Calculated properties

When ordered SrHf<sub>0.5</sub>Ti<sub>0.5</sub>O<sub>3</sub> in Pmm2, No. 25 is calculated with PBEsol (remark: doubtful), the mean atomic volume is 13.0 Å³/atom.
When BrLuPSn in R3m, No. 160 (+0.75% [0001] uniaxial strain) is calculated with PBE, the DOS within ~0.2 eV of E<sub>F</sub> is 0.575 states/eV per atom and the average Fermi velocity is 2.470 10⁵ m/s.
When scandium orthoaluminate in R3c, No. 161 ((0001)-plane biaxial strain: +1.5%) is calculated with rigid-ion Morse (force field) (remark: without LO-TO splitting), the top zone-centre optical mode is 809 cm^-1.
When HfMn<sub>2</sub>O<sub>9</sub>Sr<sub>3</sub> in P4/mmm, No. 123 (in the Sr<sub>3</sub>HfTi<sub>2</sub>O<sub>9</sub> lattice) is calculated with PBE (remark: doubtful), the DOS within ~0.4 eV of E<sub>F</sub> is 0.226 states/eV per atom and the spin polarisation of the electronic states near the Fermi level is 55.59 %.
When ordered Cd<sub>0.25</sub>Zn<sub>0.75</sub>S in P3m1, No. 156 ((0001)-plane biaxial strain: -1%) is calculated with PBEsol, the electron band mass is 0.16 mₑ.
We ran HSE06@PBE on HfGeO4 in Cmmm (-1% biaxial strain in the (001) plane) and found that its computed direct gap E<sub>g</sub>,dir is 3.601 eV.
When TiSiC2 in P63mc is calculated with PET-OMat-S+D3(BJ) (machine-learned potential) (remark: without LO-TO splitting), the top zone-centre optical mode is 801 cm^-1.
We ran HSE06 on ordered PbS<sub>0.5</sub>Se<sub>0.5</sub> in R-3m, No. 166 ((11-20)-plane biaxial strain: +1%) and found that its computed direct gap E<sub>g</sub>,dir is 0.966 eV. Experimentally, unstrained PbS0.5Se0.5 (alloy, Fm-3m) has a band gap of 0.33 eV (300 K).
When Co<sub>2</sub>RhTa in P4/mmm, No. 123 ((100)-plane biaxial strain: +1.5%) is calculated with PBEsol, the c-axis length is 3.700 Å, the calculated density is 13.14 g/cm³, the mean NN distance is 2.599 Å, the minimum distance from Ta to its nearest neighbors is 2.599 Å, the maximum first-shell bond length around tantalum is 2.637 Å and the strain perpendicular to the (100) plane is -1.419 %.
When ScAlN2 in P3m1 is calculated with PBE0, the computed E<sub>g</sub> is 5.10 eV.
When A15 V3Sn in Pm-3n (+1.5% biaxial strain in the (001) plane) is calculated with PET-OMat-S (machine-learned potential), the mean atomic volume is 15.4 Å³/atom. When unstrained V3Sn (Pm-3n) is measured, the volume is 15.23 Å³/atom (diffraction).
We ran PBEsol on α-germanium(IV) nitride ((0001)-plane biaxial strain: +1%) and found that its electron band mass is 0.25 mₑ.
When NiPdSi<sub>2</sub> in Pmc2<sub>1</sub>, No. 26 (+2% [001] uniaxial strain) is calculated with PBEsol, the computed E<sub>g</sub> is 0.00 eV.
When BiSe<sub>3</sub> in R3m, No. 160 is calculated with PET-OMat-S (machine-learned potential), the mean atomic volume is 26.4 Å³/atom.
We ran PBE+D3(BJ) on ordered InSbSe<sub>0.5</sub>Te<sub>2.5</sub> in Cm, No. 8 and found that its mean atomic volume is 29.9 Å³/atom.
When ordered LaGa<sub>0.5</sub>Al<sub>0.5</sub>O<sub>3</sub> in R-3, No. 148 is calculated with HSEsol, the computed direct gap E<sub>g</sub>,dir is 5.972 eV.
We ran PET-OMAD-S (machine-learned potential) on InScN2 in P-4m2 and found that its mean atomic volume is 14.8 Å³/atom.
We ran PBE+D3(BJ) on ordered TaS<sub>0.5</sub>Se<sub>1.5</sub> in R3m, No. 160 ((0001)-plane biaxial strain: +3%) and found that its strain perpendicular to the (0001) plane is -1.439 %.
When BaFe<sub>2</sub>O<sub>6</sub>Zr in P4/mmm, No. 123 is calculated with HSEsol, the magnetization M is 1.00 μB per atom.
When ordered Zr<sub>0.5</sub>Ti<sub>0.5</sub>Se<sub>2</sub> in P2<sub>1</sub>, No. 4 is calculated with r²SCANh, the computed direct gap E<sub>g</sub>,dir is 1.130 eV.
We ran r²SCAN on a sheet of GeBiSbTe4 (+1.5% uniaxial strain along a shortest lattice vector) (remark: doubtful: the k-points may have missed a band edge, or a crossing of bands) and found that its computed direct gap E<sub>g</sub>,dir is 1.091 eV.
We ran PBE on Li2PdP2O7 in Imma (+0.75% uniaxial strain along [100]) and found that its elastic strain energy is 0.035 meV/atom and its axial stress under uniaxial loading (tensile positive) is 0.185 GPa.
We ran PET-MAD-S 1.6+D3(BJ) (machine-learned potential) on InN<sub>6</sub>Sc<sub>5</sub> in C2/m, No. 12 and found that its lowest zone-center optical phonon frequency (negative if imaginary) is 139.7 cm^-1.
When B<sub>2</sub>Mo<sub>5</sub>Si in I4/mcm, No. 140 ((001)-plane biaxial strain: -2.4%) is calculated with r²SCAN+SOC, the DOS within ~0.4 eV of E<sub>F</sub> is 0.564 states/eV per atom.